Calculated properties

ErCoSi2 (Cmcm) by r²SCAN → E_f -0.83 eV/atom
monoclinic NTaV2 (#12), (001) surface plane, 11.3 Å thick film by LDA (remark: doubtful: it includes the strain energy of another functional's geometry) → E_surf 3.96 J/m²
tetragonal HfN2V2W (#99) by MACE-MPA-0 (machine-learned potential) (remark: without LO-TO splitting) → highest Γ-point phonon frequency 613 cm⁻¹
Ti2Ge (P4/nmm) by r2SCAN+SOC (remark: doubtful: it includes the strain energy of another functional's geometry) → E_f -0.65 eV/atom
monoclinic CuInPd4 (#12), (010) surface plane, 7.6 Å thick film by GGA-PBEsol → workfunction 4.85 eV
tetragonal PdS8Ti4 (#119), (110) surface plane, 9.9 Å thick film by vdW-DF (remark: doubtful: it includes the strain energy of another functional's geometry) → E_surf 0.35 J/m²
cubic Ba3Pd4Zn4 (#217) by MACE-MPA-0 (machine-learned potential) (remark: without LO-TO splitting) → highest Γ-point phonon frequency 183 cm⁻¹
orthorhombic silicon diselenide, point defect W_Si, 1 out of 16 by r2SCAN+D3(BJ) → unit-cell edge length a 5.883 Å, unit-cell parameter b 9.784 Å, cell length c 5.882 Å, average distance from the impurity site to the 4 nearest atoms 2.377 Å, atomic volume change ΔΩ/Ω_0 0.606 %
monoclinic CaCr2O6 (#12), point defect Y_Ca, 1 out of 4 by SCAN → net μ_spin per cell 9 Bohr magnetons, largest single-site spin moment (m_max) 1.400 Bohr magnetons
tetragonal InSe4Sn3 (#123), (110) surface plane, 14.8 Å thick film by r2SCAN+SOC (remark: doubtful: the k-mesh, or the interpolation on it, may be too coarse) → electronic density of states near the Fermi level (within about 0.2 eV) 0.230 states/eV per atom
hexagonal C2InSZr4 (#187), (11-20) surface plane, 5.0 Å thick film by HISS → electronic density of states near the Fermi level (within about 0.2 eV) 0.496 states/eV per atom
triclinic AgBi2Cu3O8 (#2) by GGA-PBEsol → crystallographic density D_x 8.421 g/cm^3, mean nearest-neighbour distance 1.965 Å, unit-cell edge length a 5.774 Å, unit-cell parameter b 5.865 Å, cell length c 6.339 Å, average distance between Cu and its 4 nearest neighbours 1.886 Å
Sr2Pd6Sn (C2/m) by HSE → calculated VBM–CBM gap 0.00 eV
Ag2GaY8, slab cut parallel to the (100) plane, slab thickness of about 8 Å, indexed in the ordered cell, Ag atoms nearest the surface replaced with Cd by GGA-PBEsol → workfunction 3.48 eV
monoclinic ordered In0.375Ga0.625Te0.5Se0.5 (#6), neutral point defect In_Ga (next to 1 Ga and 3 Se), pure-element reservoirs, 32-atom supercell by LDA (remark: doubtful: it includes the strain energy of another functional's geometry) → formation energy -0.01 eV
triclinic ordered PbSn2S0.5Se2.5 (#1), point defect I_Se (site 3 of 5), 1 out of 10 by HSE → energy of substitution 0.76 eV
ordered Zr0.5Ti0.5Pd, slab cut parallel to the (110) plane, slab thickness of about 13 Å, indexed in the ordered cell, Pd atoms nearest the surface replaced with Ni by HISS → workfunction 3.58 eV
orthorhombic CuHfS3Tl (#63), (110) surface plane, 10.6 Å thick film by r2SCAN+SOC (remark: doubtful: it includes the strain energy of another functional's geometry) → E_surf 0.55 J/m²
tetragonal InMg3Zn2 (#123) by r²SCAN → electronic density of states near the Fermi level (within about 0.2 eV) 0.321 states/eV per atom
orthorhombic BaLaNO (#26), neutral point defect F_i, 32 atoms per supercell by r²SCAN (remark: doubtful) → calculated widest band gap in the vicinity of the Fermi level 1.543 eV
monoclinic AsPRh (#14), (010) surface plane, 11.8 Å thick film by HSEsol → calculated min. direct gap 0.481 eV
cubic CMgY3 (#221) by HSE → electronic density of states near the Fermi level (within about 0.4 eV) 0.743 states/eV per atom
scheelite-type lutetium orthovanadate by r²SCAN → electron effective mass 2.25 m_e
tetragonal Al2NbV (#123), neutral point defect v_V, 32 atoms per supercell by HSE → electronic density of states near the Fermi level (within about 0.4 eV) 0.451 states/eV per atom
orthorhombic HfIn6Ti5 (#71), (001) surface plane, 19.0 Å thick film by HSE → electronic density of states near the Fermi level (within about 0.2 eV) 0.629 states/eV per atom
trigonal CaMg2O8P2 (#147), (10-11) surface plane, 7.7 Å thick film by GGA-PBEsol → EA 2.15 eV
rhombohedral PbSSrTe (#160) by r²SCAN → volume per atom 31.7 Å3/atom
scheelite-type CaMoO4 (I41/a) by DD-r2SCANH → calculated widest band gap in the vicinity of the Fermi level 6.020 eV, calculated highest occupied to lowest unoccupied eigenvalue gap 6.020 eV; vs lab value: band gap = 3.79 eV (tetragonal scheelite, powder, UV-vis diffuse reflectance)
hexagonal Fe3Mn (#194), (0001) surface plane, 7.8 Å thick film by HSE → electronic density of states near the Fermi level (within about 0.2 eV) 0.481 states/eV per atom, spin polarization P close to the Fermi level -56.19 %, largest single-site spin moment (m_max) 4.255 Bohr magnetons
tetragonal Ga3In4Sr (#123), neutral point defect H_i, pure-element reservoirs, 32-atom supercell by HSE (remark: doubtful: it includes the strain energy of another functional's geometry) → formation energy 0.87 eV
trigonal TaTiW (#156) by vdW-DF (remark: doubtful: it includes the strain energy of another functional's geometry) → E_f -0.03 eV/atom
tetragonal ordered In0.5Ga0.375Al0.125Se (#111), neutral point defect Al_In, pure-element reservoirs, 32-atom supercell by r2SCAN+SOC (remark: doubtful: it includes the strain energy of another functional's geometry) → formation energy 0.68 eV